Relaxed structures from a DFT study of interstitial C in YF3 (Pnma)

They can include metastable forms and reference structures, such as a clean host or a free molecule. Learned potentials proposed many of the starting structures, and made any amorphous part.

A periodic cell (CF144Y48, charge +2), relaxed in r2SCAN:
193
Lattice="0 -13.7217 0 12.7464 -6.8609 0 0 -6.8609 13.1298" pbc="T T T"
Y 0.717 -12.006 0.193
Y 0.869 -5.145 0.247
F 9.677 -15.433 0.32
F 9.677 -8.579 0.321
Y 7.22 -5.145 0.274
F 3.348 -15.395 0.428
F 3.349 -8.619 0.429
F 11.648 -20.157 0.528
F 11.647 -17.577 0.528
F 5.317 -6.418 0.528
F 5.317 -3.873 0.529
F 11.799 -13.329 0.601
F 11.8 -10.683 0.603
F 5.22 -13.091 0.728
F 5.219 -10.92 0.728
C 6.105 -12.005 1.045
F 8.634 -13.258 1.44
F 8.634 -10.755 1.441
F 8.476 -17.567 1.659
F 1.887 -13.322 1.689
F 1.887 -10.69 1.69
F 2.135 -6.422 1.668
F 8.476 -6.445 1.659
F 2.135 -3.869 1.668
F 6.44 -15.36 1.78
F 6.44 -8.653 1.78
F 0.109 -8.583 1.829
F 0.11 -1.707 1.829
Y 10.362 -18.867 1.942
Y 4.022 -5.146 1.941
Y 10.479 -12.006 1.988
Y 3.55 -12.006 2.072
Y 8.702 -15.39 2.408
F 6.005 -12.005 2.444
Y 8.701 -8.623 2.408
Y 2.287 -15.482 2.489
Y 2.287 -8.53 2.489
F 12.649 -12.007 2.624
F 6.227 -5.146 2.57
F 12.498 -18.866 2.66
F 4.235 -16.699 2.715
F 10.56 -16.697 2.714
F 10.586 -14.155 2.737
F 4.101 -14.09 2.736
F 4.101 -9.923 2.738
F 10.586 -9.857 2.737
F 4.235 -7.314 2.715
F 10.559 -7.315 2.714
F 7.396 -14.04 3.747
F 7.396 -9.973 3.748
F 7.404 -16.665 3.822
F 7.404 -7.348 3.821
F 1.017 -14.155 3.919
F 1.017 -9.857 3.919
F 1.026 -7.291 3.885
F 1.026 -3 3.885
F 9.377 -18.868 3.999
F 9.378 -12.006 3.996
F 3.043 -5.145 4.002
Y 5.516 -15.427 4.103
Y 11.864 -15.44 4.125
F 2.92 -12.006 4.107
Y 5.516 -8.586 4.104
Y 11.864 -8.572 4.125
Y 7.194 -18.867 4.617
Y 0.722 -12.006 4.747
Y 0.827 -5.145 4.678
F 3.32 -15.439 4.763
F 9.654 -15.42 4.773
Y 7.229 -12.007 4.774
F 3.32 -8.574 4.763
F 9.654 -8.593 4.774
F 11.605 -20.162 4.929
F 5.322 -17.58 4.897
F 11.606 -17.572 4.93
F 5.3 -13.262 4.862
F 11.663 -13.283 4.91
F 5.3 -10.752 4.863
F 11.663 -10.73 4.911
F 5.322 -6.433 4.897
F 8.458 -20.146 6.049
F 2.135 -17.587 6.049
F 8.458 -17.588 6.049
F 2.135 -6.425 6.049
F 2.109 -13.283 6.098
F 8.507 -13.291 6.06
F 2.109 -10.73 6.098
F 8.506 -10.723 6.061
F 0.114 -15.438 6.209
F 6.522 -15.421 6.165
F 0.114 -8.575 6.209
F 6.523 -8.59 6.165
Y 4.019 -18.867 6.29
Y 10.338 -18.868 6.299
Y 4.002 -12.007 6.314
Y 10.41 -12.007 6.325
Y 2.35 -15.446 6.83
Y 8.721 -15.444 6.844
Y 2.35 -8.567 6.83
Y 8.721 -8.569 6.844
F 12.577 -18.868 6.933
F 6.236 -12.007 6.934
F 12.612 -12.007 6.941
F 6.214 -18.867 6.963
F 10.579 -20.998 7.114
F 4.25 -16.717 7.084
F 10.579 -16.737 7.114
F 4.249 -14.153 7.077
F 10.602 -14.163 7.095
F 4.25 -9.86 7.076
F 10.602 -9.851 7.095
F 4.25 -7.295 7.084
F 1.069 -16.731 8.23
F 1.093 -14.177 8.235
F 7.425 -14.155 8.224
F 7.424 -9.858 8.224
F 1.093 -9.836 8.235
F 1.069 -7.283 8.23
F 7.448 -21.003 8.282
F 7.448 -16.732 8.281
F 3.051 -18.867 8.379
F 9.401 -18.867 8.436
F 3.098 -12.007 8.379
F 9.406 -12.007 8.376
Y 11.925 -22.313 8.462
Y 5.535 -15.431 8.473
Y 11.925 -15.422 8.462
Y 5.535 -8.582 8.474
Y 0.835 -18.867 9.005
Y 7.169 -18.867 8.99
Y 0.918 -12.007 8.967
Y 7.198 -12.007 9.028
F 11.686 -24.45 9.249
F 9.695 -22.274 9.15
F 11.764 -20.152 9.206
F 11.764 -17.583 9.205
F 3.355 -15.454 9.154
F 9.695 -15.46 9.151
F 11.686 -13.284 9.249
F 3.355 -8.56 9.154
F 5.304 -20.157 9.283
F 5.304 -17.578 9.283
F 5.32 -13.291 9.278
F 5.32 -10.724 9.277
F 2.131 -20.145 10.427
F 2.13 -17.59 10.428
F 2.156 -13.29 10.398
F 8.493 -13.286 10.41
F 2.155 -10.724 10.398
F 8.492 -10.727 10.41
Y 10.554 -18.867 10.522
F 0.149 -15.438 10.536
F 0.149 -8.576 10.536
F 6.515 -22.315 10.551
F 8.49 -20.068 10.613
Y 3.985 -18.867 10.646
F 8.49 -17.666 10.613
F 6.516 -15.42 10.551
Y 10.383 -12.006 10.64
Y 4.031 -12.007 10.672
Y 8.738 -22.345 11.201
Y 2.338 -15.444 11.195
Y 8.739 -15.389 11.201
Y 2.338 -8.569 11.194
F 12.584 -25.728 11.276
F 6.175 -18.867 11.289
F 12.671 -18.867 11.277
F 6.228 -12.007 11.332
F 10.623 -23.596 11.447
F 10.649 -21.031 11.402
F 10.649 -16.703 11.403
F 10.624 -14.137 11.447
F 4.227 -14.162 11.463
F 4.228 -9.851 11.462
F 4.259 -20.962 11.565
F 4.26 -16.772 11.563
F 7.427 -23.591 12.6
F 7.319 -21.039 12.599
F 1.023 -16.724 12.577
F 7.32 -16.695 12.599
F 1.092 -14.17 12.593
F 7.428 -14.143 12.601
F 1.092 -9.842 12.593
F 1.023 -7.287 12.576
Y 7.914 -18.867 12.669
F 10.019 -18.867 12.678
F 3.071 -12.006 12.748
F 9.401 -12.006 12.728
Y 5.523 -22.382 12.829
F 2.982 -18.866 12.843
Y 5.523 -15.353 12.829
Y 11.914 -22.283 12.851
Y 11.915 -15.45 12.851

A periodic cell (CF144Y48, charge +4), relaxed in r2SCAN:
193
Lattice="0 -13.7217 0 12.7464 -6.8609 0 0 -6.8609 13.1298" pbc="T T T"
Y 7.219 -11.989 0.188
Y 0.859 -11.99 0.309
Y 0.862 -5.163 0.262
F 3.34 -15.417 0.386
F 9.699 -15.428 0.377
F 3.354 -8.615 0.415
F 9.677 -8.604 0.368
F 11.7 -20.122 0.526
F 11.68 -17.599 0.468
F 5.318 -13.283 0.456
F 11.71 -13.3 0.508
F 5.322 -10.708 0.467
F 11.723 -10.736 0.536
Y 7.187 -5.068 0.474
F 5.402 -6.471 0.628
F 5.287 -3.816 0.614
F 8.536 -17.58 1.737
F 2.14 -13.291 1.684
F 2.155 -10.725 1.688
F 8.486 -10.729 1.66
F 2.171 -6.451 1.659
F 8.492 -6.461 1.661
F 2.144 -3.881 1.692
F 6.542 -15.445 1.785
F 8.447 -13.209 1.792
Y 3.998 -12.016 1.842
F 0.169 -8.584 1.814
F 6.567 -8.585 1.806
Y 10.434 -12 1.862
Y 4.017 -5.157 1.935
F 0.16 -1.708 1.85
Y 10.423 -18.874 1.952
Y 8.75 -15.452 2.447
F 6.184 -12.005 2.401
Y 2.386 -15.433 2.473
Y 2.407 -8.596 2.481
Y 8.75 -8.576 2.464
F 12.629 -18.846 2.551
F 12.634 -12.024 2.55
F 6.245 -5.132 2.614
F 10.647 -16.707 2.689
F 4.298 -14.125 2.742
F 10.607 -14.125 2.7
F 10.632 -9.856 2.704
F 10.623 -7.299 2.714
F 4.239 -16.721 2.755
F 4.319 -9.918 2.77
F 4.281 -7.326 2.757
F 7.439 -14.256 3.842
F 1.136 -7.317 3.846
F 7.429 -16.724 3.858
F 1.074 -14.146 3.864
F 1.106 -9.869 3.856
F 7.512 -9.896 3.876
F 7.482 -7.31 3.914
F 1.113 -2.978 3.866
F 9.434 -18.851 4.01
Y 11.964 -15.454 4.048
F 3.109 -12.026 4.026
F 3.123 -5.169 4.005
Y 11.952 -22.286 4.088
Y 5.522 -15.478 4.132
F 9.512 -11.877 4.052
Y 7.276 -12.122 4.197
Y 5.584 -8.595 4.159
Y 0.835 -12.011 4.62
Y 0.953 -5.15 4.568
Y 7.217 -18.829 4.663
F 3.335 -15.402 4.776
F 9.743 -15.373 4.775
F 11.785 -13.317 4.828
F 3.407 -8.642 4.811
F 9.716 -8.597 4.801
F 11.689 -20.131 4.883
F 5.326 -17.605 4.926
F 11.718 -17.567 4.856
F 11.783 -10.733 4.87
F 5.492 -13.259 5.011
F 5.536 -10.826 5.037
F 5.371 -6.467 4.956
F 8.477 -13.161 5.933
F 2.142 -17.615 6.043
F 8.526 -17.52 6.041
F 2.086 -13.293 6.048
F 2.134 -10.726 6.027
F 2.173 -6.451 6.03
F 8.539 -20.009 6.087
Y 10.584 -12.09 6.106
F 0.074 -15.497 6.206
F 6.512 -15.462 6.204
Y 3.929 -12.027 6.212
F 8.104 -10.748 6.197
F 6.643 -8.65 6.218
F 0.134 -8.541 6.158
Y 4.048 -18.906 6.323
Y 10.453 -18.756 6.284
Y 8.807 -21.984 6.814
Y 2.31 -15.463 6.826
Y 8.714 -15.419 6.827
Y 2.327 -8.59 6.819
F 12.618 -18.846 6.913
F 12.623 -12.041 6.926
F 6.264 -18.869 6.974
F 10.65 -16.635 7.033
F 4.236 -14.128 7.043
F 10.321 -10.007 7.025
F 10.7 -20.977 7.085
F 4.223 -16.733 7.053
F 4.258 -7.36 7.125
F 10.52 -14.026 7.183
F 4.316 -9.945 7.162
F 6.59 -11.814 7.327
C 7.703 -11.134 7.424
F 8.657 -11.849 8.01
F 1.006 -16.761 8.234
F 1.016 -14.193 8.214
F 7.346 -14.081 8.2
F 7.548 -10.023 8.15
F 1.026 -9.862 8.193
F 1.052 -7.289 8.221
F 7.362 -21.122 8.271
F 7.447 -16.697 8.253
F 3.019 -11.972 8.346
F 3.065 -18.881 8.377
F 9.418 -18.885 8.355
Y 5.493 -15.497 8.391
Y 11.904 -22.347 8.508
Y 11.924 -15.433 8.506
Y 5.382 -8.571 8.652
Y 0.855 -18.887 9.022
Y 7.227 -18.866 9.031
Y 0.799 -12.02 8.986
F 9.627 -22.345 9.075
F 9.736 -15.592 9.128
F 3.299 -15.458 9.082
F 3.248 -8.612 9.138
F 11.562 -24.514 9.235
F 11.669 -17.616 9.235
F 11.682 -20.201 9.28
F 5.311 -20.134 9.277
F 5.34 -17.57 9.275
F 5.116 -13.364 9.297
F 11.694 -13.278 9.342
F 5.563 -10.863 9.385
F 9.043 -13.446 10.102
Y 7.045 -12.765 10.059
F 8.517 -20.187 10.403
F 2.148 -20.146 10.422
F 2.166 -17.576 10.405
F 6.667 -15.134 10.418
F 2.089 -13.306 10.382
F 8.471 -11.011 10.434
F 2.04 -10.7 10.413
F 6.569 -22.345 10.547
F 8.523 -17.626 10.47
F 0.128 -15.493 10.551
Y 3.857 -11.946 10.641
F 0.15 -8.584 10.563
Y 10.429 -18.912 10.669
Y 4.027 -18.849 10.676
Y 10.581 -12.02 10.942
Y 8.882 -15.535 11.23
Y 2.359 -15.442 11.188
F 12.739 -25.684 11.325
Y 8.734 -22.307 11.252
F 6.261 -18.854 11.287
F 12.606 -18.886 11.323
Y 2.32 -8.547 11.253
F 4.272 -21.033 11.412
F 4.304 -16.659 11.423
F 4.222 -9.825 11.402
F 10.593 -23.566 11.452
F 10.62 -21.047 11.46
F 10.694 -16.777 11.492
F 4.225 -14.114 11.521
F 10.719 -14.207 11.568
F 5.904 -11.955 11.657
F 7.526 -13.794 12.216
F 7.433 -23.613 12.607
F 7.455 -21.021 12.621
F 1.085 -16.713 12.621
F 7.392 -16.584 12.554
F 1.081 -14.165 12.592
F 1.08 -9.855 12.647
F 1.053 -7.276 12.636
F 3.046 -11.989 12.745
F 3.058 -18.857 12.753
F 9.432 -18.889 12.771
F 9.413 -11.984 12.838
Y 5.527 -22.299 12.874
Y 11.945 -22.292 12.867
Y 11.96 -15.459 12.933
Y 5.49 -15.412 12.918

A periodic cell (CF144Y48), relaxed in r2SCAN:
193
Lattice="0 -13.7217 0 12.7464 -6.8609 0 0 -6.8609 13.1298" pbc="T T T"
Y 7.239 -12.007 0.226
Y 0.842 -5.146 0.274
Y 7.197 -5.146 0.273
F 3.333 -15.418 0.39
F 9.698 -15.438 0.395
F 3.334 -8.595 0.39
F 9.698 -8.575 0.395
F 11.698 -13.288 0.533
Y 0.657 -12.007 0.456
F 11.698 -10.726 0.533
F 5.312 -6.426 0.522
F 5.312 -3.865 0.523
F 11.598 -20.17 0.579
F 11.598 -17.565 0.579
F 5.471 -13.371 0.664
F 5.471 -10.643 0.665
F 8.516 -13.292 1.649
F 8.516 -10.722 1.649
F 8.477 -17.581 1.676
F 2.154 -13.27 1.663
F 2.154 -10.743 1.664
F 2.131 -6.431 1.662
F 8.477 -6.431 1.675
F 2.131 -3.86 1.661
F 6.524 -15.485 1.821
F 0.132 -8.598 1.813
F 6.525 -8.528 1.821
F 0.131 -1.694 1.813
Y 10.398 -12.007 1.924
Y 4.022 -5.146 1.92
Y 10.319 -18.867 1.961
Y 4.131 -12.006 2.112
Y 2.348 -15.429 2.457
Y 8.716 -15.429 2.468
Y 2.348 -8.584 2.458
Y 8.717 -8.584 2.468
F 12.551 -18.868 2.618
F 6.325 -12.006 2.64
F 12.609 -12.006 2.574
F 6.223 -5.146 2.584
F 4.233 -16.724 2.72
F 10.617 -14.155 2.72
F 10.618 -9.857 2.719
F 4.233 -7.29 2.719
F 10.583 -16.723 2.753
F 4.238 -14.181 2.754
F 4.238 -9.832 2.756
F 10.583 -7.289 2.753
F 1.052 -7.301 3.843
F 1.052 -2.991 3.842
F 7.44 -16.723 3.879
F 7.433 -14.161 3.868
F 1.052 -14.137 3.853
F 1.052 -9.877 3.854
F 7.433 -9.851 3.869
F 7.441 -7.289 3.878
F 9.407 -18.868 4.022
F 9.428 -12.006 4
F 3.045 -5.145 3.988
Y 5.542 -15.449 4.116
Y 11.911 -15.439 4.114
F 3.014 -12.006 4.076
Y 5.542 -8.564 4.116
Y 11.91 -8.575 4.114
Y 0.836 -5.146 4.641
Y 7.205 -18.867 4.664
Y 0.824 -12.007 4.703
Y 7.228 -12.006 4.685
F 3.325 -15.438 4.774
F 9.709 -15.426 4.778
F 3.325 -8.575 4.774
F 9.709 -8.587 4.778
F 11.685 -20.151 4.918
F 5.317 -17.584 4.899
F 11.685 -17.585 4.918
F 5.316 -13.283 4.901
F 11.698 -13.29 4.905
F 5.316 -10.73 4.902
F 11.698 -10.724 4.904
F 5.317 -6.428 4.898
F 2.13 -17.58 6.02
F 2.129 -6.432 6.02
F 8.513 -20.149 6.055
F 8.512 -17.587 6.056
F 2.123 -13.292 6.075
F 8.523 -13.29 6.055
F 2.123 -10.721 6.075
F 8.522 -10.724 6.056
F 0.145 -15.422 6.174
F 6.52 -15.43 6.19
F 0.145 -8.592 6.174
F 6.52 -8.582 6.191
Y 4.016 -18.867 6.266
Y 10.397 -18.868 6.306
Y 4.022 -12.007 6.312
Y 10.411 -12.007 6.304
Y 2.352 -15.441 6.84
Y 8.741 -15.433 6.841
Y 2.352 -8.572 6.839
Y 8.741 -8.58 6.841
F 6.24 -18.868 6.931
F 12.609 -12.007 6.949
F 12.607 -18.868 6.959
F 6.237 -12.007 6.957
F 10.622 -21.016 7.101
F 4.243 -16.715 7.078
F 10.622 -16.72 7.101
F 10.633 -14.152 7.098
F 4.247 -14.149 7.089
F 4.247 -9.864 7.088
F 10.633 -9.862 7.098
F 4.242 -7.298 7.079
F 7.459 -21.029 8.226
F 1.034 -16.72 8.193
F 7.459 -16.706 8.225
F 1.061 -14.158 8.242
F 7.44 -14.146 8.23
F 1.06 -9.855 8.241
F 7.439 -9.867 8.229
F 1.034 -7.293 8.193
F 3.022 -18.867 8.289
F 9.453 -18.868 8.367
F 3.053 -12.007 8.384
F 9.429 -12.007 8.375
Y 11.918 -22.297 8.489
Y 5.55 -15.422 8.467
Y 11.918 -15.438 8.488
Y 5.55 -8.591 8.467
Y 0.828 -18.868 9.019
Y 7.264 -18.868 8.995
Y 0.847 -12.007 9.034
Y 7.22 -12.007 9.032
F 9.714 -22.311 9.14
F 3.345 -15.429 9.136
F 9.714 -15.425 9.139
F 3.345 -8.586 9.136
F 5.363 -20.168 9.22
F 5.364 -17.567 9.219
F 11.699 -24.447 9.299
F 11.704 -20.15 9.287
F 11.704 -17.585 9.287
F 5.325 -13.286 9.28
F 11.699 -13.287 9.299
F 5.325 -10.729 9.279
F 2.141 -20.196 10.309
F 2.141 -17.54 10.31
F 8.549 -20.156 10.392
F 8.548 -17.579 10.392
F 2.134 -13.292 10.425
F 8.509 -13.288 10.421
F 2.134 -10.722 10.426
F 8.509 -10.726 10.42
F 6.514 -22.3 10.548
Y 4.088 -18.867 10.497
F 6.514 -15.434 10.549
F 0.142 -15.439 10.562
F 0.142 -8.575 10.561
Y 10.419 -18.868 10.678
Y 4.024 -12.007 10.676
Y 10.402 -12.007 10.688
Y 8.729 -22.301 11.203
F 6.339 -18.868 11.222
Y 2.343 -15.448 11.21
Y 8.729 -15.434 11.203
Y 2.343 -8.565 11.21
F 12.62 -18.868 11.333
F 6.23 -12.007 11.329
F 12.563 -25.728 11.408
F 10.613 -23.581 11.478
F 4.23 -20.999 11.485
F 10.625 -21.02 11.473
F 4.231 -16.736 11.484
F 10.625 -16.715 11.473
F 4.237 -14.161 11.47
F 10.613 -14.154 11.478
F 4.237 -9.852 11.47
F 2.495 -18.869 12.348
F 7.428 -23.586 12.599
F 7.454 -21.026 12.574
F 1.009 -16.739 12.63
F 7.454 -16.71 12.574
F 1.058 -14.164 12.613
F 7.428 -14.149 12.6
F 1.057 -9.85 12.612
F 1.009 -7.275 12.63
F 9.441 -18.868 12.739
F 3.046 -12.007 12.748
F 9.394 -12.006 12.754
Y 5.55 -22.305 12.859
Y 11.902 -22.291 12.864
C 3.834 -18.867 12.852
Y 5.55 -15.43 12.86
Y 11.902 -15.445 12.864

A periodic cell (CF144Y48, charge -2), relaxed in r2SCAN:
193
Lattice="0 -13.7217 0 12.7464 -6.8609 0 0 -6.8609 13.1298" pbc="T T T"
C 1.193 -9.602 0.008
Y 7.231 -12.012 0.253
Y 0.803 -5.092 0.264
Y 7.202 -5.147 0.267
F 3.356 -15.453 0.373
F 9.667 -15.442 0.385
Y 0.773 -11.906 0.355
F 9.704 -8.567 0.393
F 3.551 -8.365 0.399
F 11.498 -17.631 0.544
F 11.664 -13.235 0.549
F 5.343 -10.756 0.498
F 11.669 -10.679 0.538
F 5.365 -6.424 0.523
F 5.319 -3.876 0.53
F 11.655 -20.16 0.55
F 5.467 -13.372 0.596
F 8.488 -13.279 1.647
F 2.052 -6.431 1.607
F 8.479 -17.605 1.666
F 2.116 -13.399 1.693
F 8.504 -10.721 1.659
F 8.478 -6.444 1.674
F 2.133 -3.872 1.673
F 6.526 -15.493 1.809
F 6.521 -8.59 1.78
F 0.127 -1.728 1.83
Y 10.353 -18.882 1.946
Y 4.057 -12.087 1.908
Y 10.391 -12.005 1.932
Y 3.998 -5.21 1.907
F 12.59 -15.274 1.991
F 2.14 -11.022 1.984
Y 2.13 -8.698 2.121
Y 8.718 -15.443 2.447
Y 2.358 -15.46 2.469
Y 8.705 -8.587 2.476
F 12.54 -18.872 2.602
F 6.247 -11.993 2.595
F 12.583 -11.977 2.597
F 6.208 -5.157 2.598
F 4.243 -16.754 2.724
F 4.273 -14.202 2.719
F 4.183 -9.873 2.668
F 10.599 -9.86 2.738
F 4.159 -7.299 2.729
F 10.592 -7.306 2.74
F 10.547 -16.738 2.789
F 10.509 -14.11 2.798
F 7.432 -14.163 3.842
F 1.018 -9.839 3.843
F 7.439 -16.739 3.868
F 1.059 -14.17 3.875
F 7.413 -9.857 3.854
F 1.072 -7.298 3.86
F 7.402 -7.304 3.855
F 1.058 -3.007 3.861
F 9.406 -18.89 4.023
F 9.409 -11.977 4.007
F 3.042 -5.142 3.992
Y 5.549 -15.466 4.11
Y 11.895 -15.418 4.141
F 3.124 -12.098 4.081
Y 5.453 -8.591 4.055
Y 11.917 -8.581 4.113
Y 0.873 -11.997 4.614
Y 0.853 -5.177 4.638
Y 7.195 -18.888 4.662
Y 7.207 -12.003 4.654
F 3.339 -15.444 4.769
F 9.687 -15.439 4.811
F 9.698 -8.577 4.774
F 11.712 -20.148 4.906
F 5.323 -17.594 4.915
F 11.709 -17.591 4.924
F 5.353 -13.315 4.911
F 11.691 -13.279 4.92
F 5.317 -10.736 4.897
F 11.703 -10.725 4.915
F 3.42 -8.605 4.914
F 5.303 -6.434 4.91
F 8.504 -20.157 6.045
F 2.136 -17.589 6.037
F 8.51 -13.287 6.04
F 2.127 -10.725 6.031
F 8.502 -10.721 6.045
F 8.506 -17.599 6.054
F 2.115 -13.295 6.064
F 2.139 -6.432 6.054
F 6.522 -15.451 6.181
F 0.139 -15.44 6.18
F 0.144 -8.564 6.218
F 6.502 -8.577 6.175
Y 4.017 -18.876 6.299
Y 10.412 -18.867 6.291
Y 4.023 -12.013 6.278
Y 10.402 -11.999 6.298
Y 8.722 -15.441 6.844
Y 2.372 -8.58 6.846
Y 8.706 -8.574 6.828
F 6.239 -18.878 6.943
Y 2.358 -15.438 6.853
F 6.242 -12.002 6.943
F 12.605 -18.865 6.961
F 12.607 -12.018 6.961
F 10.612 -21.012 7.084
F 4.256 -16.726 7.075
F 10.616 -16.711 7.081
F 4.255 -14.155 7.071
F 10.616 -14.146 7.097
F 4.251 -9.882 7.128
F 10.607 -9.853 7.082
F 4.249 -7.279 7.134
F 7.425 -21.012 8.221
F 1.041 -16.729 8.198
F 7.426 -16.722 8.225
F 7.423 -14.154 8.216
F 1.042 -14.148 8.213
F 1.062 -9.863 8.228
F 7.428 -9.86 8.218
F 1.07 -7.286 8.248
F 3.041 -18.873 8.348
F 3.046 -11.983 8.347
F 9.422 -18.869 8.354
F 9.422 -12.001 8.354
Y 11.914 -22.294 8.478
Y 5.516 -15.443 8.496
Y 11.928 -15.43 8.475
Y 5.538 -8.573 8.493
Y 0.853 -18.857 9.038
Y 7.215 -18.869 9.016
Y 0.843 -11.997 9.024
Y 7.218 -12.006 9.02
F 9.704 -22.29 9.129
F 3.318 -15.439 9.075
F 9.713 -15.436 9.126
F 3.326 -8.584 9.143
F 11.674 -17.572 9.239
F 5.325 -13.276 9.244
F 11.688 -24.452 9.258
F 5.33 -20.135 9.286
F 11.696 -20.136 9.277
F 5.331 -17.607 9.253
F 11.701 -13.288 9.285
F 5.337 -10.722 9.284
F 2.174 -20.14 10.429
F 8.521 -20.146 10.398
F 2.158 -17.576 10.361
F 8.525 -17.581 10.394
F 2.171 -13.269 10.35
F 8.534 -13.291 10.386
F 2.138 -10.706 10.424
F 8.525 -10.719 10.4
F 6.567 -22.317 10.533
F 0.152 -15.438 10.487
F 6.573 -15.422 10.523
F 0.163 -8.586 10.539
Y 4.041 -18.862 10.729
Y 10.408 -18.862 10.663
Y 4.024 -12.008 10.661
Y 10.417 -11.99 10.682
Y 8.769 -22.294 11.226
Y 8.758 -15.432 11.2
Y 2.374 -8.554 11.238
F 12.618 -25.703 11.327
F 6.263 -18.874 11.317
F 12.582 -18.741 11.287
Y 2.299 -15.412 11.308
F 6.255 -12.015 11.307
F 10.636 -23.574 11.449
F 4.334 -21.093 11.393
F 4.362 -16.682 11.376
F 4.29 -14.122 11.417
F 10.634 -20.998 11.466
F 10.628 -16.702 11.459
F 10.634 -14.145 11.461
F 4.259 -9.88 11.466
F 0.958 -13.886 12.414
F 7.436 -23.596 12.591
F 7.464 -21.028 12.572
F 7.472 -16.728 12.579
F 7.467 -14.15 12.581
F 1.068 -9.823 12.626
F 1.032 -7.283 12.579
F 9.425 -18.855 12.732
F 3.059 -11.997 12.747
F 9.37 -12.037 12.714
Y 5.565 -22.322 12.846
F 3.338 -19.299 12.832
F 2.438 -17.26 12.758
Y 5.591 -15.433 12.805
Y 11.99 -22.324 12.883
Y 11.924 -15.403 12.866
